DFT results

Co4BC (I422), spins ferromagnetic | LDA (VWN) | density of states within about 0.2 eV of the Fermi energy: 1.178 states/eV per atom | spin polarisation in the vicinity of the Fermi level: -48.74 % | largest on-site spin moment: 0.830 μB
In6P5As (C222) | PBE | bulk modulus K: 58 GPa
TaGe (F-43m) | PET-MAD-S 1.6 (machine-learned potential) | volume: 25 Å^3/atom
In6Se5S, sheet, +1% uniaxial strain along a shortest lattice vector | r2SCAN+D3(BJ) (remark: doubtful) | directional harmonic mean hole mass ⟨1/m_h*⟩⁻¹: 4.678 m0
CuAlO2 (I-42d) | PBEsol | calculated band gap: 0.0 eV
TaAsO (C2/m) | PBEsol | volume: 20 Å^3/atom
AgAuCuBi (P3m1) | RPBE (remark: doubtful: it includes the strain energy of another functional's geometry) | E_form: 0.3 eV atom⁻¹
NbCoCu (Imma), -1.6% (001) biaxial strain | PBEsol | unit-cell parameter a: 4.603 Å | unit-cell parameter b: 4.765 Å | cell length c: 6.870 Å | theoretical density: 9.493 g/cm3 | average nearest-neighbor distance: 2.471 Å | smallest first-neighbour distance of copper: 2.302 Å
AuCu3-type LuPd3 | PBEsol | unit-cell parameter a: 4.023 Å | theoretical density: 12.61 g/cm3 | average nearest-neighbor distance: 2.845 Å; vs experiment: a = 4.036 Å (diffraction)
Na2SeO3 (P321), +1.5% (0001) biaxial strain | PBEsol | calculated band gap: 4.0 eV
NbWSSe3 (P3m1) | PBE+D3(BJ) | theoretical density: 7.616 g/cm3 | average nearest-neighbor distance: 2.522 Å | unit-cell parameter a: 3.312 Å | cell length c: 12.52 Å | average nearest-neighbor distance at the 6-coordinate Nb site: 2.574 Å
Sc2Ti2O7 (Fd-3m), on the lattice of Yb2Ti2O7 | PBE0 | calculated band gap: 4.7 eV
ordered HgSe0.5Te0.5 (R3m) | r2SCAN+rVV10 | E_form: -0.2 eV atom⁻¹
Nb4AlN5 (R-3m) | MACE-MPA-0 (machine-learned potential) | bulk modulus K: 291 GPa
Heusler Co2MnGa | PBEsol | density of states within about 0.2 eV of the Fermi energy: 0.543 states/eV per atom | mean Fermi velocity ⟨v_F⟩: 1.920 10⁵ m/s | spin polarisation in the vicinity of the Fermi level: 76.17 % | Hill-averaged shear modulus G_H: 96.00 GPa | E_VRH: 251.3 GPa | elastic modulus C11: 278.1 GPa
NaAlSi2O6 jadeite, +0.75% (001) biaxial strain | r2SCAN | electron effective mass: 0.44 m0
Li2InPb (Fm-3m) | PBE | volume: 21 Å^3/atom
zinc-blende BP (F-43m), ε_[111] = -1.5%, uniaxial | r2SCAN | volume: 12 Å^3/atom; vs experiment: unstrained BP (F-43m): volume 11.77 Å³/atom (diffraction)
IrCu (R-3m) | PBE | density of states within about 0.2 eV of the Fermi energy: 1.231 states/eV per atom | mean Fermi velocity ⟨v_F⟩: 3.447 10⁵ m/s
Nb (Im-3m) | LDA | volume: 17 Å^3/atom; vs experiment: volume 17.98 Å³/atom (diffraction)
Cs3Sb (P63/mmc) | HSE06@PBE | calculated band gap: 0.6 eV; vs experiment: Cs3Sb (cubic, approximately NaTl type): band gap 1.6 eV (p-type)
TaW (Cmmm), ε_[100] = -3%, uniaxial | RPBE | volume: 17 Å^3/atom
B3As2Sb (Cm) | PBE | theoretical density: 5.458 g/cm3 | average nearest-neighbor distance: 2.111 Å | unit-cell parameter a: 6.096 Å | unit-cell parameter b: 10.56 Å | cell length c: 6.096 Å | cell angle beta (conventional cell): 109.4 °
Cd2BeSeTe2 (P3m1) | r2SCAN+rVV10 (remark: doubtful: it includes the strain energy of another functional's geometry) | E_form: -0.5 eV atom⁻¹